Calculated properties

Compound & Space group & Case & Method & Remark & Result & experimental value \\
\hline
HfTeH2 & Pmn21 & - & HSE06 hybrid DFT & - & formation enthalpy -0.62 eV/atom & - \\
ZnPd$_3$Al$_2$ & P4/mmm & on the lattice of Mg2Pd3Zn & HSE06 hybrid DFT & - & computed band gap 0.00 eV & - \\
ordered SrTe$_{0.25}$Se$_{0.75}$ & R$\bar{3}$m & - & DFT (PBEsol) & - & computed minimum vertical band gap 2.190 eV & - \\
CuWTi & P4/nmm & +2.4% biaxial strain in the (110) plane & HSE06 hybrid DFT & - & computed band gap 0.00 eV & - \\
Sc$_2$Ba$_2$P$_2$N & I4/mmm & - & SevenNet-l3i5 (machine-learned potential) & - & average volume per atom 26.7 A^3/atom & - \\
PdRbCsH$_4$ & P$\bar{4}$n2 & - & DFT (PBEsol) & - & static ε$_r$ 6.4 & - \\
GaAuHf$_4$ & I422 & - & vdW-DF3-opt2 & - & mean density of states in a window of roughly ±0.2 eV centred on E$_F$ 1.157 states/eV per atom & - \\
VTiTaN$_3$ & P$\bar{6}$ & - & DFT (PBEsol) & without LO-TO splitting & maximum zone-center phonon frequency (no LO-TO splitting) 713 cm^-1 & - \\
Ge₆SSeTe₄ & No. 156 & (0001) in-plane biaxial strain of -3% & LC-ωPBE & doubtful: the k-points may have missed a band edge, or a crossing of bands & computed minimum vertical band gap 4.340 eV & - \\
beta-lutetium pyrosilicate & - & at 16 GPa & r2SCAN+rVV10 & - & computed band gap 5.12 eV & Lu2Si2O7 (C2/m) at ambient pressure: optical gap 7.15 eV (10 K, exciton peak in synchrotron VUV luminescence excitation) \\
MoMg$_3$O$_6$ & R3 & - & RS-DDH & - & computed band gap 4.49 eV & - \\
Sn$_2$Ge$_3$Se$_2$Te$_3$ & R3m & - & r2SCAN meta-GGA & - & CBM effective mass 0.25 m₀ & - \\
RbZn2BO3Cl2 & R32 & at 1.5 GPa & HSE06 hybrid DFT & - & computed minimum vertical band gap 6.033 eV & - \\
ScAgS$_2$ & P3m1 & - & DFT (PBEsol) & without LO-TO splitting & maximum zone-center phonon frequency (no LO-TO splitting) 355 cm^-1 & - \\
Ga$_5$N$_4$P & R3m & - & HSE06 hybrid DFT & - & computed band gap 0.00 eV & - \\
Al$_5$Cu & I4/mcm & - & DFT (PBEsol) & - & frequency of the lowest Γ-point optical mode (negative values denote imaginary frequencies) 102.8 cm^-1; e-ph resistivity at 300 K (I ∥ ab) 11.47 μΩ cm; e-ph resistivity at 300 K (I ∥ c) 8.757 μΩ cm; e-ph coupling constant 0.403; electron mean free path at 300 K 10.99 nm & - \\
ordered ZnS$_{0.2}$Se$_{0.8}$ & I$\bar{4}$m2 & - & PET-MAD-S 1.6 (machine-learned potential) & - & formation enthalpy -0.90 eV/atom & - \\
AlGa$_2$P$_2$As & Imm2 & - & DFT (PBEsol) & - & direction-averaged hole mass m$_h$ (harmonic mean) 0.241 m₀; Voigt–Reuss–Hill shear modulus 47.56 GPa; Young's modulus (Voigt–Reuss–Hill average) 119.2 GPa; Voigt-Reuss-Hill Poisson ratio ν$_{VRH}$ 0.253; empirical-model Hv 7.181 GPa & - \\
InO & I4/mmm & at 4 GPa & M06-HF & - & computed band gap 8.05 eV & - \\
ordered Sc$_{0.5}$In$_{0.5}$N & Pmn2$_1$ & - & PET-OMAD-S (machine-learned potential) & - & Voigt–Reuss–Hill shear modulus 44.71 GPa; Young's modulus (Voigt–Reuss–Hill average) 120.9 GPa; Voigt-Reuss-Hill Poisson ratio ν$_{VRH}$ 0.352; polycrystalline longitudinal sound velocity 6.101 km s⁻¹; polycrystalline shear wave velocity 2.914 km s⁻¹; Debye temperature Θ$_D$ from the average sound velocity 397.4 K & - \\
BaNiZnF6 & P312 & - & TPSS & - & magnetization M 0.22 μ_B/atom & - \\
Al$_2$CaGe$_2$O$_8$ & P$\bar{3}$ & - & DFT (PBEsol) & doubtful & direction-averaged hole mass m$_h$ (harmonic mean) 5.038 m₀ & - \\
MAX-phase niobium germanium carbide & - & - & r2SCAN+SOC & - & mean density of states in a window of roughly ±0.2 eV centred on E$_F$ 0.333 states/eV per atom & - \\
Tl2H2I3Br & Fmm2 & +1% biaxial strain in the (001) plane & r2SCAN meta-GGA & without LO-TO splitting & maximum zone-center phonon frequency (no LO-TO splitting) 1257 cm^-1 & - \\
bismuth oxytelluride & I4/mmm & - & rMS-RPBEl & - & mean density of states in a window of roughly ±0.2 eV centred on E$_F$ 0.057 states/eV per atom & - \\
SrCsAs & P4/nmm & - & PET-OMAD-S (machine-learned potential) & - & B$_0$ 19 GPa & - \\
PtFeP & P4/nmm & - & SevenNet-l3i5 (machine-learned potential) & - & formation enthalpy -0.52 eV/atom & - \\
WC-type niobium nitride & - & +1.2% shear strain between [11-20] and [0001] & HSE06 hybrid DFT & - & mean density of states in a window of roughly ±0.2 eV centred on E$_F$ 0.032 states/eV per atom; E$_{strained}$ − E$_{unstrained}$ 1.184 meV/atom; shear stress 2.963 GPa & - \\
Li2O & Fm-3m & - & PBE0 & - & computed band gap 7.37 eV & band gap 8.0 eV (single crystal) \\
AgLaSe$_2$ & P2/m & - & PET-OMat-S (machine-learned potential) & - & average volume per atom 29.2 A^3/atom & - \\
zirconium germanate & Cmmm & -2.25% biaxial strain in the (010) plane, other dimensions held & MACE-MPA-0 (machine-learned potential) & - & E$_{strained}$ − E$_{unstrained}$ 22.61 meV/atom; mean in-plane stress (negative in compression) -14.76 GPa & - \\
calcium metatantalate & C2/m & - & r2SCAN meta-GGA & - & formation enthalpy -3.27 eV/atom & - \\